Computed values

Task: estimate the DFT-PBEsol result for tetragonal hafnia.
Answer: volume 10.8 Å³ per atom
Measurements on HfO2 (P21/c) find a volume of 11.53 Å³/atom (diffraction).

Q: What does DFT-r2SCAN give for Cu2Sb-type manganese aluminum germanide (remark: doubtful: it includes the strain energy of another functional's geometry)?
A: The energy of formation is -0.19 eV per atom.

Q: What does DFT-r2SCAN give for the (010) surface plane of SnGeSb2Te5 (No. 8) (t_film = 12.4 Å) (remark: doubtful: it includes the strain energy of another functional's geometry)?
A: The surface energy is 0.15 J/m².

Task: estimate the DFT-r2SCAN result for the (101) surface plane of Th2Ag (No. 140) (t_film = 4.5 Å).
Answer: density of states within about 0.2 eV of the Fermi level 1.134 states/eV per atom

Q: What does DFT-PBEsol give for CsKPdCl4 (No. 74)?
A: The mean distance from K to its 8 nearest neighbours is 3.299 Å.

Q: What does DFT-r2SCAN give for Sc substituting for Zr (site 1 of 2) in Zr3Ag (P4/mmm) (under -1% of biaxial strain in the (001) plane, 16.7% Sc)?
A: The density of states within about 0.4 eV of the Fermi level is 1.269 states/eV per atom.

Task: estimate the DFT-PBE result for WVC2 (No. 25).
Answer: bulk modulus 323 GPa

Q: What does LAK give for a neutral native oxygen interstitial in Al4SiO8 (No. 12) (26-atom supercell, referenced to the pure elements) (remark: doubtful: it includes the strain energy of another functional's geometry)?
A: The defect formation energy is 2.12 eV.

Q: What does PBEsol+D3(BJ) give for the (10-10) surface of Zn2SSe (P63mc) (10.3 Å film)?
A: The electron affinity is 4.09 eV.

Q: What does DFT-PBE give for neutral antisite aluminum on the platinum sublattice in IrPtAl2 (No. 123) (32-atom supercell)?
A: The mean outward shift of the defect site's first shell of neighbours is -0.008 Å and the largest shift of a host atom is 0.124 Å.

Task: estimate the DFT-PBE result for Ge2SiC3 (No. 8).
Answer: bulk modulus 172 GPa

Task: estimate the DFT-PBEsol result for Mg2SnSiN4 (Pc).
Answer: density 4.273 g/cm³, mean distance to the nearest neighbour 1.869 Å, lattice constant a 5.247 Å, lattice constant b 5.604 Å, lattice constant c 8.452 Å and β of the conventional cell 128.2 °

Task: estimate the DFT-PBE result for NbVN2 (No. 156) (remark: doubtful: it includes the strain energy of another functional's geometry).
Answer: energy of formation -0.98 eV per atom

Q: What does DFT-r2SCAN give for the (001) surface plane of C54-titanium disilicide (t_film = 6.4 Å)?
A: The density of states within about 0.2 eV of the Fermi level is 0.807 states/eV per atom.

Task: estimate the HSE06@PBE result for In3GaAl2N6 (No. 1).
Answer: theoretical widest gap near the Fermi level 2.024 eV and theoretical gap between filled and empty levels 2.024 eV

Task: estimate the optB88-vdW result for the (11-20) surface plane of TiTaCAl (No. 160) (t_film = 6.1 Å).
Answer: work function 3.83 eV

Task: estimate the DFT-PBEsol result for the (11-20) surface plane of Ga3Al2As3Sb2 (No. 160) (t_film = 8.3 Å).
Answer: mean distance to the nearest neighbour 2.486 Å, distance between the film's outermost nuclei 7.297 Å and shortest distance between two atoms 2.428 Å

Task: estimate the MS2 result for yttrium incorporated on the calcium sublattice in CrB-type calcium monosilicide (sublattice concentration 1/16).
Answer: density of states within about 0.4 eV of the Fermi level 0.386 states/eV per atom

Q: What does PET-OMAD-S (machine-learned potential) give for ordered PdSi0.75Ge0.25 (No. 146)?
A: The energy of formation is -0.46 eV per atom.

Task: estimate the DFT-PBEsol result for a (001) film of LiF (about 10 Å thick).
Answer: lattice constant a 2.831 Å, mean distance to the nearest neighbour 1.989 Å and height between the outermost atoms 8.077 Å

Task: estimate the DFT-PBEsol result for PtNi3Al4 (No. 65).
Answer: lattice constant a 5.859 Å, lattice constant b 11.65 Å, lattice constant c 2.900 Å, density 8.040 g/cm³, mean distance to the nearest neighbour 2.503 Å and shortest distance between two atoms 2.484 Å

Q: What does HSE06@PBE give for the (10-10) surface of wurtzite MgTe (P63mc) (8.0 Å film)?
A: The theoretical smallest direct gap is 3.241 eV.
Experiment gives bulk MgTe (β, wurtzite, P63mc) a band gap of 3.49 eV (direct).

Q: What does DFT-PBEsol give for an ultrathin sheet of WReO4?
A: The lattice constant a is 2.881 Å, the lattice constant b is 4.765 Å, the mean distance to the nearest neighbour is 2.037 Å, the height between the outermost atoms is 2.481 Å and the mean distance from Re to its 6 nearest neighbours is 2.054 Å.

Q: What does revPBE give for the (001) surface plane of B1 lanthanum arsenide (t_film = 6.1 Å) (remark: doubtful)?
A: The density of states within about 0.2 eV of the Fermi level is 0.051 states/eV per atom.

Task: estimate the SevenNet-l3i5 (machine-learned potential) result for alpha-gallium(III) oxide (No. 167).
Answer: energy of formation -1.82 eV per atom
When Ga2O3 (monoclinic beta, C2/m) is measured, the formation enthalpy is -1090 kJ/mol.

Task: estimate the DFT-PBE result for germanium incorporated on the indium sublattice (next to 1 As and 3 P) in ordered InP0.5As0.5 (No. 160) (sublattice concentration 1/14).
Answer: theoretical gap between filled and empty levels 0.000 eV

Task: estimate the DFT-PBE result for the neutral hafnium vacancy in Hf2ZrTiO8 (No. 121) (24-atom supercell).
Answer: mean outward shift of the defect site's first shell of neighbours 0.352 Å and largest shift of a host atom 0.460 Å

Q: What does DFT-PBE give for the (100) surface plane of W2Mo (No. 12) (t_film = 4.8 Å)?
A: The surface energy is 3.81 J/m².

Task: estimate the revPBE+D3(BJ) result for GeSi2O6 (No. 5).
Answer: theoretical widest gap near the Fermi level 4.966 eV and theoretical gap between filled and empty levels 4.966 eV

Task: estimate the PET-OMat-S (machine-learned potential) result for N substituting for C (site 2 of 2) in HfC (P63mc) (1 in 16).
Answer: substitution energy -2.68 eV

Task: estimate the MACE-MPA-0 (machine-learned potential) result for S substituting for N (site 3 of 4) in Ge3N4 (P31c) (1 in 16).
Answer: substitution energy 1.56 eV

Task: estimate the DFT-PBEsol result for Cu4BiP3S4 (No. 6).
Answer: volume 18.6 Å³ per atom